Simulation summary

r²SCAN gives trigonal TlGeAsO6 (space group P312) a principal EFG component V_zz at the As site of 1.68 ×10²¹ V/m², a η_Q(As) of 0.00, an absolute value of the nuclear quadrupole coupling constant of arsenic of 12.6 MHz, a highest-frequency As NQR line of 6.32 MHz, a principal EFG component V_zz at the O site of -12.3 ×10²¹ V/m² and a η_Q(O) of 0.45.
r²SCAN gives orthorhombic EuY3V4O16 (space group C222) a calculated VBM–CBM gap of 0.74 eV.
r2SCAN+rVV10 predicts that monoclinic C14H14CdN2O5S2 (space group C2/c) has a principal EFG component V_zz at the N site of -6.71 ×10²¹ V/m², a η_Q(N) of 0.04, an absolute value of the nuclear quadrupole coupling constant of nitrogen of 3.32 MHz, a highest-frequency N NQR line of 2.52 MHz, a principal EFG component V_zz at the Cd site of -8.06 ×10²¹ V/m² and a η_Q(Cd) of 0.33.
r2SCAN+rVV10 gives C15H6BrF4N (space group P-1) a calculated VBM–CBM gap of 2.26 eV.
r²SCAN predicts that tetragonal CuZn2Ga (space group P4/mmm) has an interband contribution to ε_2 at 0.5 eV of 100, an interband contribution to ε_2 at 0.75 eV of 70, an interband contribution to ε_2 at 1 eV of 34, an interband contribution to ε_2 at 1.25 eV of 20, an interband contribution to ε_2 at 1.5 eV of 18 and an interband contribution to ε_2 at 2 eV of 17.
r²SCAN gives K2ThRe2N6 (space group C2/m) a principal EFG component V_zz at the K site of 0.95 ×10²¹ V/m², a η_Q(K) of 0.30, an absolute value of the nuclear quadrupole coupling constant of potassium of 1.38 MHz, a highest-frequency K NQR line of 0.701 MHz, a principal EFG component V_zz at the Th site of 21.9 ×10²¹ V/m² and a η_Q(Th) of 0.75.
r²SCAN predicts that monoclinic CsAgIrF6 (space group C2) has a DOS effective mass m_d* of the conduction band of 25 m_0, an effective density of states in the conduction band at room temperature of 3.1e+21 cm⁻³, an E(next same-spin CB) − E(lowest CB) of 2.62 eV, a ΔE from CBM to opposite-spin CBM of 2.58 eV, an effective mass of holes of 26 m_0 and a valence-band density-of-states effective mass of 15 m_0.
r2SCAN shifted to the HSE06 gap gives monoclinic NaCa2AtO6 (space group P21/c) a refractive index in the long-wavelength limit of 1.90, an optical dielectric constant of 3.62, a n at 589 nm of 1.96, a long-wavelength refractive-index anisotropy of 0.029, a Δn(589 nm) of 0.036 and a ν_d of 19.
r2SCAN+rVV10 predicts that rhombohedral PuCl6 (space group R-3) has a depth of the other spin channel's band edge below the valence band maximum of 0.49 eV and an onset of opposite-spin states above the bottom of the conduction band of 0.95 eV.
r2SCAN+U predicts that orthorhombic vanadium dioxide (space group Pnma) has a magnetization of 0.26 T.
r²SCAN predicts that trigonal TbAl2Ge2 (space group P-3m1) has a Tb 5d partial density of states at the Fermi level per eV per Tb atom of 0.65, an Al 3p partial density of states at the Fermi level per eV per Al atom of 0.12, a Ge 4s partial density of states at the Fermi level per eV per Ge atom of 0.036 and a Ge 4p partial density of states at the Fermi level per eV per Ge atom of 0.10.
r²SCAN predicts that monoclinic Ac(CN2)F (space group P21/m) has a DOS effective mass m_d* of the conduction band of 0.94 m_0, an effective density of states in the conduction band at room temperature of 2.3e+19 cm⁻³, a spacing of the two lowest CBs of 1.08 eV, an effective mass of holes of 1.2 m_0, a valence-band density-of-states effective mass of 1.5 m_0 and a valence band effective density of states N_v at room temperature of 4.8e+19 cm⁻³.
r²SCAN gives monoclinic Y3Zr2TaN6 (space group C2/m) an Y 4d partial density of states at the Fermi level per eV per Y atom of 0.26, a Zr 4d partial density of states at the Fermi level per eV per Zr atom of 0.46, a Ta 5d partial density of states at the Fermi level per eV per Ta atom of 0.81 and a N 2p partial density of states at the Fermi level per eV per N atom of 0.095.
r²SCAN predicts that Mg2ZnGa (space group Amm2) (remark: metallic, and in good metals electrons carry most of the heat) has a Pugh ratio (K/G) of 1.73, a v_l of 4.87 km s⁻¹, a transverse sound velocity of 2.78 km s⁻¹, an average sound velocity of 3.09 km s⁻¹, a θ_D of 349 K and a κ_ph,min of 0.83 W m-1 K-1.
r2SCAN+rVV10 predicts that orthorhombic MnO3Cl (space group Cmc21) has an energy above hull (E_hull) of 336 meV/atom, a cohesive energy of 3.63 eV per atom and a density of 2.80 g/cm^3.
r2SCAN+rVV10 gives ZnRe2O8 (space group P-3m1) an average Zn Bader charge of 1.54 e, an average Re Bader charge of 2.98 e and an average O Bader charge of -0.94 e.
r²SCAN gives orthorhombic Eu2B5O9Br (space group Pnn2) a volume per atom of 12.5 Å³/atom. As measured, Eu2B5O9Br (Pnn2) has a volume of 12.48 Å³/atom (diffraction).
r2SCAN+U gives Cr2(SO4)3 (space group P21/c) a DOS effective mass m_d* of the conduction band of 6.8 m_0, an effective density of states in the conduction band at room temperature of 4.5e+20 cm⁻³, an E(next same-spin CB) − E(lowest CB) of 0.00 eV, an effective mass of holes of 31 m_0, a valence-band density-of-states effective mass of 19 m_0 and a valence band effective density of states N_v at room temperature of 2e+21 cm⁻³.
r²SCAN gives orthorhombic Mg2Ag3Au3 (space group Immm) an average Bader volume per Mg atom of 5.7 Å^3, an average Bader volume per Ag atom of 19.1 Å^3 and an average Bader volume per Au atom of 23.8 Å^3.
r2SCAN+rVV10 gives orthorhombic YSc2Sb (space group Cmcm) an unscreened plasma frequency of 1.74 eV, an rms Fermi velocity ⟨v_F²⟩^(1/2) of 1.79 ×10⁵ m/s, a λ × ρ_0 of 33.5 ×10⁻¹⁶ Ω m², a smallest intraband plasma frequency of 0.99 eV, a largest principal plasma frequency of 2.37 eV and a resistivity–mean free path product along the best axis of 19.7 ×10⁻¹⁶ Ω m².
r2SCAN+rVV10 gives monoclinic Cs3LaBi2S6 (space group C2/m) an energy above hull (E_hull) of 0.0 meV/atom, a cohesive energy of 3.87 eV per atom, a density of 5.15 g/cm^3 and a ΔH_f (incl. SOC) of -1.299 eV per atom.
r²SCAN gives monoclinic PdAu3Al (space group C2/m) a density of states at the Fermi energy of 0.28 per eV per atom.
r²SCAN predicts that trigonal dititanium nitride (space group P-3m1) has a magnetic Curie temperature of 38 K, a mean-field transition temperature T_MF of 40 K, a Curie-Weiss temperature θ_CW of 40 K and a spin-wave bandwidth of 121 meV.
r2SCAN+U gives Rb4NpO5 (space group I4) a volume per atom of 20.7 Å³/atom.
r2SCAN+rVV10 gives monoclinic Rb2TlNpSe4 (space group P2/m) a density of states at the Fermi energy of 0.24 per eV per atom.
r²SCAN gives tetragonal Mg2Ta2FeCoIr2 (space group P-4m2) a reflectance at 450 nm of 49 %, a reflectance at 550 nm of 48 %, a reflectance at 633 nm of 47 % and a reflectance at 650 nm of 46 %.
HSE06 predicts that tetragonal La2O (space group P4/mmm) has a calculated VBM–CBM gap of 0.00 eV.
r2SCAN+rVV10 gives monoclinic Rb2Pm2NpS6 (space group C2/m) a DOS effective mass m_d* of the conduction band of 6.4 m_0, an effective density of states in the conduction band at room temperature of 4.1e+20 cm⁻³, an E(next same-spin CB) − E(lowest CB) of 0.00 eV, an effective mass of holes of 6.1 m_0, a valence-band density-of-states effective mass of 7.6 m_0 and a valence band effective density of states N_v at room temperature of 5.3e+20 cm⁻³.
r²SCAN predicts that tetragonal Ba4SrAu2O8 (space group I4/mmm) has an ab-plane effective electron mass of 0.49 m_0 and an electron m* (∥ c) of 3.2 m_0.
r2SCAN+rVV10 shifted to the HSE06 gap predicts that K4ZrS4 (space group P-1) has a photon energy at which the direct absorption coefficient reaches 1 μm⁻¹ of 4.25 eV, a calculated blueshift of the absorption onset from the bandgap of 0.12 eV, a photon energy at which the direct absorption coefficient reaches 10 μm⁻¹ of 4.36 eV, an α_dir(589 nm) of 0.00 per μm and a theoretical maximum power conversion efficiency of a 0.5 μm thick solar cell from direct absorption of 0.0 %.
r2SCAN+U predicts that RbNiPdF6 (space group C2) has a Ni magnetic moment of 1.74 Bohr magnetons and a Pd magnetic moment of 0.62 Bohr magnetons.
HSE06 gives Li4Sr3Sn2N6 (space group C2/m) a calculated VBM–CBM gap of 2.51 eV.